First-principles data

crystal & symmetry & system & method & remark & result & lab value \\
\hline
hcp Pt & P63/mmc & - & PBEsol & - & volume 15.1 Å^3/atom & Pt (Fm-3m): volume = 15.09 Å³/atom (diffraction) \\
tetragonal WRhPd$_{6}$ & P4/mmm & - & r2SCAN & - & C$_{33}$ 314.1 GPa; C$_{44}$ 119.2 GPa; maximum phonon frequency at Γ (simulation cell) 237.4 1/cm; ν (Hill average) 0.321; longitudinal sound speed in the polycrystalline material 5.126 km s⁻¹; transverse acoustic velocity v$_{T}$ in polycrystalline form 2.631 km s⁻¹ & - \\
TaCo2Al & Fm-3m & -2% biaxial strain in the (110) plane & r²SCAN+SOC & - & magnetic moment 0.50 μ_B/atom & unstrained TaCo2Al (Fm-3m): saturation moment per atom = 0.375 μB \\
LaCu2O4 & I41/a & - & r2SCAN & doubtful: the cell's symmetry or starting geometry may have kept it from a lower structure & average DOS within approximately ±0.4 eV of the Fermi level 0.215 states/eV per atom; spin polarization around the Fermi energy 79.84 % & - \\
orthorhombic TaRuAl & Amm2 & - & PBEsol & - & computed band gap 0.00 eV & - \\
orthorhombic MoReS$_{2}$Te$_{2}$ & Imm2 & +1.6% (001) biaxial strain & PBEsol & - & volume 21.5 Å^3/atom & - \\
tetragonal MgLi$_{2}$SnS$_{4}$ & P$\bar{4}$2m & - & PET-OMAD-S (machine-learned potential) & without LO-TO splitting & highest Γ-point phonon frequency 390 1/cm & - \\
tetragonal Cu$_{2}$CdGeTe$_{4}$ & I$\bar{4}$2m & -1% strain applied along the [001] axis & r2SCAN & - & average lateral strain 0.387 % & - \\
monoclinic CaY$_{2}$Au$_{2}$AgIn$_{3}$ & Cm & - & BEEF-vdW & - & average DOS within approximately ±0.4 eV of the Fermi level 0.479 states/eV per atom & - \\
rhombohedral Ir$_{2}$CuAl$_{4}$ & R$\bar{3}$m & +1% (0001) biaxial strain & rMS-RPBEl & - & average DOS within approximately ±0.2 eV of the Fermi level 0.244 states/eV per atom & - \\
NaNbWO6 & P-421m & +0.5% biaxial strain in the (001) plane & PBEsol & - & computed band gap 2.42 eV & - \\
rhombohedral Co$_{3}$Ni$_{4}$ & R3 & +3% [1$\bar{1}$00]/[0001] shear strain & WC & - & average DOS within approximately ±0.2 eV of the Fermi level 1.118 states/eV per atom; spin polarization around the Fermi energy -71.72 %; highest spin magnetic moment among all atomic sites 1.645 Bohr magnetons & - \\
orthorhombic Ag$_{2}$BiAsSe$_{4}$ & Imma & - & r2SCAN & - & formation energy from the elements -0.18 eV atom⁻¹ & - \\
ZnIn2SnO6 & R3 & - & MACE-MPA-0 (machine-learned potential) & - & bulk modulus B$_{0}$ 140 GPa & - \\
orthorhombic ZrO$_{2}$ & Pca2$_{1}$ & -1.5% (010) biaxial strain & rigid-ion Morse (force field) & - & E$_{strain}$ 8.895 meV atom⁻¹; direction-averaged in-plane stress σ$_{ip}$ (positive for tension) -8.485 GPa & - \\
Li2NbVS4 & P-6m2 & - & r²SCAN-L & - & orientationally averaged effective hole mass (harmonic average) 0.904 m0 & - \\
trigonal SrLaZn$_{2}$Si$_{2}$ & P$\bar{3}$m1 & - & WC & - & formation energy from the elements -0.58 eV atom⁻¹ & - \\
trigonal BaO₆PW & P312 & - & N12 & - & bulk modulus B$_{0}$ 117 GPa & - \\
tetragonal Mg$_{2}$Co$_{2}$Pb & P4/mbm & - & SevenNet-l3i5 (machine-learned potential) & doubtful: it relaxed to a cell whose proportions differ from the given one's by over 8% & C$_{44}$ 38.38 GPa; ν (Hill average) 0.351; longitudinal sound speed in the polycrystalline material 3.654 km s⁻¹; transverse acoustic velocity v$_{T}$ in polycrystalline form 1.751 km s⁻¹; elastic Debye temperature θ$_{D}$ 228.0 K & - \\
tetragonal Ti$_{2}$ReIr$_{2}$CoAl$_{2}$ & P$\bar{4}$m2 & - & PBEsol & - & formation energy from the elements -0.75 eV atom⁻¹ & - \\
tetragonal PtF$_{4}$ & I4$_{1}$md & +1.5% strain applied along the [110] axis & HSE06 & - & computed direct band gap 3.393 eV & - \\
monoclinic C$_{8}$H$_{7}$Cl$_{4}$N$_{2}$O$_{2}$ & P2$_{1}$/m & under 1.5 GPa pressure & rVV10 & without LO-TO splitting & highest Γ-point phonon frequency 3411 1/cm & - \\
rhombohedral Pb$_{3}$Cd$_{2}$Te$_{5}$ & R$\bar{3}$m & - & PBEsol & - & formation energy from the elements -0.32 eV atom⁻¹ & - \\
rhombohedral CrNiCo$_{4}$Al$_{2}$ & R$\bar{3}$m & - & r2SCAN & - & formation energy from the elements -0.21 eV atom⁻¹ & - \\
GdVO4 & I41/amd & +1% uniaxial strain along [110] & r2SCAN & doubtful & orientationally averaged effective hole mass (harmonic average) 7.437 m0 & - \\
tetragonal SrLa$_{3}$Mg$_{4}$ & P4/mmm & - & r2SCAN & - & average DOS within approximately ±0.4 eV of the Fermi level 1.016 states/eV per atom & - \\
rhombohedral CdAlPTe & R3m & - & SevenNet-l3i5 (machine-learned potential) & - & bulk modulus B$_{0}$ 55 GPa & - \\
KScTi2O6 & P4/mmm & at 6 GPa & PBEsol & - & volume 10.9 Å^3/atom & - \\
NbVN & P4/nmm & - & HSE06 & - & formation energy from the elements -0.99 eV atom⁻¹ & - \\
trigonal Co$_{2}$AuCuSn$_{4}$ & P$\bar{3}$m1 & - & PBEsol & - & frequency of the lowest Γ-point optical mode (negative values denote imaginary frequencies) 69.77 1/cm & - \\
ZrNiSn half-Heusler & - & - & PBEsol & without LO-TO splitting & highest Γ-point phonon frequency 231 1/cm & - \\
orthorhombic Mg$_{2}$PdO$_{3}$ & Immm & - & PBEsol & doubtful: a missing or small moment may come from starting with too little spin, or none & computed band gap 0.00 eV & - \\